Computed values

Q: What does PBEsol give for ZnSiSb2 in P4/mmm?
A: The V/N is 20.9 Å^3/atom.

Q: What does PET-OMat-S (machine-learned potential) give for WTi3C4 in R-3m ((0001) in-plane biaxial strain of +1%)?
A: The V/N is 10.4 Å^3/atom.

Q: What does r2SCAN give for orthorhombic cesium lead bromide in Pnma (uniaxial [100] strain of +2%)?
A: The V/N is 38.7 Å^3/atom.
Measurements on unstrained CsPbBr3 (Pnma) find a volume of 39.66 Å³/atom (293 K, diffraction).

Q: What does PET-MAD-S 1.6 (machine-learned potential) give for ordered Sn0.5Ge0.5Pb3 in P-42m ((001) in-plane biaxial strain of +1.5%)?
A: The V/N is 38.6 Å^3/atom.